Computed values

HSE06 hybrid DFT predicts that tetragonal CaMgP4Pb2 (I-4, no. 82) has an E_form of -0.21 eV/atom. AM05 predicts that trigonal Co2Mo3NiSi3 (P3m1, no. 156) (uniaxial strain ∥ [1-100]: -1%) has a calculated E_gap of 0.00 eV. r2SCAN meta-GGA gives tetragonal Cd2SSn2Te3 (P4/mmm, no. 123) an E_form of -0.35 eV/atom. PET-MAD-S 1.6 (machine-learned potential) gives PtPd2Cu (P4/mmm) a volume per atom of 14.2 Å³ per atom. HSE12s predicts that tetragonal GdPRh (I41md, no. 109) has a calculated E_gap of 0.00 eV. DFT (PBEsol) gives Hf2C (Pnma) a volume per atom of 16.0 Å³ per atom. Experimentally, SZn (zincblende, F-43m) has a band gap of 3.68 eV (300 K). HSE06 hybrid DFT predicts that 15R-SZn has a calculated E_gap of 3.45 eV. r2SCAN meta-GGA predicts that tetragonal Ni2TiZn (P4/mmm, no. 123) has an E_form of -0.35 eV/atom. As measured, PdSe2 (distorted pyrite-type orthorhombic, Pbca) has a density of 6.77 g/cm³. r2SCAN+D3(BJ) predicts that hexagonal PdSe2 (P63/mmc, no. 194) has a theoretical density of 7.026 g/cm^3, a nearest-neighbor distance averaged over all atoms of 2.542 Å, an a of 3.637 Å, a c-axis lattice parameter of 10.91 Å and a smallest separation between any palladium atom and another atom of 2.542 Å. HSE06 hybrid DFT predicts that ScAl3N4 (Amm2) (C2 order) has a volume per atom of 11.4 Å³ per atom. PBEsol+SOC predicts that Ag6Co (R-3) has a magnetization M of 0.25 μ_B/atom. PBEsol+DMFT gives cubic AgAlPtRu (F-43m, no. 216) a max. long-lived d moment (PM state) of 0.454 μB, a maximum equal-time d-shell moment of 1.553 μB and a quasiparticle mass renormalisation of 1.294. HSE06+BSE gives orthorhombic CaCl3Li (Cmc21, no. 36) an electron–hole binding energy of the lowest direct excitonic state of 1.125 eV, an energy of the lowest optically active exciton of 5.952 eV and a n(589 nm) with excitonic effects of 1.883. r2SCAN meta-GGA gives tetragonal FO4SeTl3 (I4/mcm, no. 140) a volume per atom of 18.7 Å³ per atom. r2SCAN meta-GGA predicts that rhombohedral BiFeNbO6Sr (R3, no. 146) ((0001) biaxial strain, ε = -1.5%) has a maximum local spin moment of 3.534 μB, an E(ε) − E(0) of 4.955 meV per atom and a ⟨σ_∥⟩ (tension positive) of -4.026 GPa. DFT (PBEsol) predicts that tetragonal Ag2NiPd9 (P4/mmm, no. 123) has a magnetization M of 0.13 μ_B/atom. DFT (PBEsol) predicts that trigonal Al6AsN2P3 (P3m1, no. 156) (remark: without LO-TO splitting) has a maximum zone-center phonon frequency (no LO-TO splitting) of 712 cm-1. BEEF-vdW predicts that Mg3Cd2ZnS6 (P-4m2) has a directionally averaged hole effective mass (harmonic mean) of 0.570 m_e, a G_Hill of 20.51 GPa, a Hill-averaged Young's modulus of 54.77 GPa, an elastic stiffness constant C11 of 90.46 GPa and an elastic stiffness constant C12 of 28.48 GPa. HSE06 hybrid DFT gives In6AlAs6P (R3m) (-2% biaxial strain in the (0001) plane) an a of 4.164 Å, a c-axis lattice parameter of 73.71 Å, a theoretical density of 5.383 g/cm^3, a nearest-neighbor distance averaged over all atoms of 2.550 Å, a d_min(As–first shell) of 2.517 Å and a longest As bond length in the first coordination shell of 2.644 Å. rVV10 gives triclinic C46H44N6S2 (P-1, no. 2) a volume per atom of 9.5 Å³ per atom. PET-MAD-S 1.6 (machine-learned potential) predicts that monoclinic Ag2CdS3SiTe (Cm, no. 8) ((001) biaxial strain, ε = +1.6%) has a volume per atom of 24.3 Å³ per atom. DFT (PBEsol) predicts that NaLiCuF6 (P-31m) has an E_form of -1.72 eV/atom. HSE06 hybrid DFT predicts that Sr3ZrTiRuO9 (Amm2) (remark: doubtful: it includes the strain energy of another functional's geometry) has an E_form of -2.83 eV/atom. DFT (PBEsol) gives Ge3Si3N8 (C2) a conduction-band effective mass of 0.37 m_e. PET-OMat-S (machine-learned potential) gives cubic MgTe4Zn3 (P-43m, no. 215) a longitudinal acoustic velocity (polycrystalline average) of 3.616 km s⁻¹, a v_t (polycrystal) of 1.919 km s⁻¹ and a Debye temperature derived from elastic moduli of 203.6 K. r2SCAN-L gives VNi2Zn3 (P4/mmm) (on the lattice of NbNi2Zn3) an electronic DOS in a window of about ±0.2 eV centered on the Fermi energy of 0.615 states/eV per atom. DFT (PBEsol) predicts that tetragonal HfIr2Sc (P42/mmc, no. 131) (+3.6% strain along the [100] axis, no transverse cell relaxation) has an E(ε) − E(0) of 12.96 meV per atom and a σ (uniaxial, tension positive) of 7.730 GPa. Experimentally, C10H16N2O8Pd (P1) has a = 4.886, b = 5.16, c = 13.365 Å (single crystal, 200 K, single-crystal X-ray diffraction, on the paper's own axes). rVV10 gives triclinic C10H16N2O8Pd (P1, no. 1) (under 1 GPa) an a of 4.739 Å, a b-axis lattice constant of 5.053 Å, a c-axis lattice parameter of 13.33 Å, a theoretical density of 2.186 g/cm^3, a nearest-neighbor distance averaged over all atoms of 1.148 Å and a d_min(C–first shell) of 1.096 Å. DFT (PBEsol) gives monoclinic Bi8Ga3In5 (C2/m, no. 12) a bulk modulus B_0 of 51 GPa. r2SCAN meta-GGA predicts that monoclinic CuHgScTe3 (Cm, no. 8) has a Debye temperature derived from elastic moduli of 142.9 K. rSCAN gives hexagonal Al2C2Mo (P-6m2, no. 187) an electronic DOS in a window of about ±0.2 eV centered on the Fermi energy of 0.381 states/eV per atom. LAK gives tetragonal CGe (P-4m2, no. 115) a volume per atom of 13.1 Å³ per atom.